Measurements on KLiSe (P4/nmm) find a volume of 24.62 Å³/atom (diffraction). vdW-DF-cx predicts that KLiSe (P4/nmm, #129) has a volume per atom of 24 Å3/atom. DFT-HSE06 gives Ag$_{2}$SSiTe$_{3}$Zn (Cm, #8) a volume per atom of 28 Å3/atom. DFT-r2SCAN predicts that CuZnIn2 (P63/mmc) has a volume per atom of 20 Å3/atom. MS0 gives MgScIrGe (F-43m) a volume per atom of 16 Å3/atom. As measured, Si2Y (P6/mmm) has a volume of 17.71 Å³/atom (diffraction). HSE03 predicts that Si$_{2}$Y (I4/mmm, #139) has a volume per atom of 22 Å3/atom. Measurements on unstrained CdIn2O4 (Fd-3m) find a volume of 13.75 Å³/atom (diffraction). SOGGA11 predicts that spinel CdIn$_{2}$O$_{4}$ (Fd-3m, #227) (-1.2% biaxial strain in the (111) plane) has a volume per atom of 14 Å3/atom. DFT-r2SCAN predicts that Au$_{2}$Hf$_{2}$Pd$_{3}$Pt (C222, #21) has a volume per atom of 17 Å3/atom. DFT-PBEsol gives In3Al2Sb2As3 (R3m) (+2% uniaxial strain along [1-100]) a volume per atom of 29 Å3/atom. r²SCAN+D3(BJ) predicts that LaPtI (P-3m1) (+0.75% biaxial strain in the (0001) plane) has a volume per atom of 33 Å3/atom. DFT-HSE06 gives KIrTe2 (P-3m1) a volume per atom of 28 Å3/atom. SevenNet-0 (machine-learned potential) predicts that GeRb$_{2}$SeTe (P2$_{1}$/m, #11) (remark: doubtful: it relaxed to a cell whose proportions differ from the given one's by over 8%) has a volume per atom of 41 Å3/atom. DFT-PBEsol predicts that TiW$_{2}$ (P-3m1, #164) has a volume per atom of 16 Å3/atom. BEEF-vdW gives Li2SnGeSe3S (Cm) a volume per atom of 25 Å3/atom. DFT-PBEsol gives GaNbPt (F-43m, #216) a volume per atom of 18 Å3/atom. MS2 predicts that SnGeSi2O8 (Immm) has a volume per atom of 9 Å3/atom. r²SCAN+SOC predicts that TiNbCN (R-3m) has a volume per atom of 10 Å3/atom. Experimentally, Ge2Mo (Pnma) has a volume of 15.65 Å³/atom (diffraction). rMS-RPBEl gives beta-Ge$_{2}$Mo (I4/mmm, #139) a volume per atom of 15 Å3/atom. PET-OMAD-S (machine-learned potential) predicts that NaLiBe2Sb2 (P-3m1) has a volume per atom of 19 Å3/atom. SCAN+rVV10 predicts that TiF (R-3m) (at 6 GPa) has a volume per atom of 12 Å3/atom. PET-OMAD-S (machine-learned potential) predicts that hexagonal GePd$_{2}$ (P-62m, #189) has a volume per atom of 15 Å3/atom. PET-MAD-S 1.6 (machine-learned potential) predicts that AlAs$_{2}$In$_{5}$P$_{4}$ (P3m1, #156) has a volume per atom of 26 Å3/atom. DFT-HSE06 predicts that NScV$_{2}$ (Cmmm, #65) has a volume per atom of 13 Å3/atom. r²SCAN-L predicts that HgBe3Se4 (P-43m) has a volume per atom of 20 Å3/atom. DFT-r2SCAN gives Ag$_{2}$GeMgS$_{4}$ (P-42m, #111) a volume per atom of 22 Å3/atom. r²SCAN+rVV10 predicts that MoSTe (Cm, #8) (+3% uniaxial strain along [010]) has a volume per atom of 23 Å3/atom. DFT-PBEsol predicts that AgAlNiTi (F-43m, #216) has a volume per atom of 14 Å3/atom. In the lab, unstrained CdS (F-43m) shows a volume of 24.81 Å³/atom (diffraction). PET-MAD-S 1.6 (machine-learned potential) predicts that CdS (P4$_{2}$/mnm, #136) (-3.6% uniaxial strain along [110]) has a volume per atom of 26 Å3/atom. PET-MAD-S 1.6 (machine-learned potential) gives AlBGa$_{2}$P$_{4}$ (P3m1, #156) (-1.5% biaxial strain in the (10-10) plane) a volume per atom of 18 Å3/atom. As measured, unstrained CoSi2 (Fm-3m) has a volume of 12.87 Å³/atom (diffraction). DFT-PBEsol gives fluorite-type CoSi$_{2}$ (-1% biaxial strain in the (001) plane) a volume per atom of 12 Å3/atom. HISS+SOC predicts that LiNbSe$_{3}$ (R3c, #161) has a volume per atom of 22 Å3/atom. PET-MAD-S 1.6 (machine-learned potential) gives Ga$_{6}$Hf$_{2}$La$_{3}$Sc (Cmmm, #65) a volume per atom of 22 Å3/atom. DFT-PBEsol predicts that Cu$_{2}$MgSe$_{2}$ (R-3m, #166) has a volume per atom of 18 Å3/atom.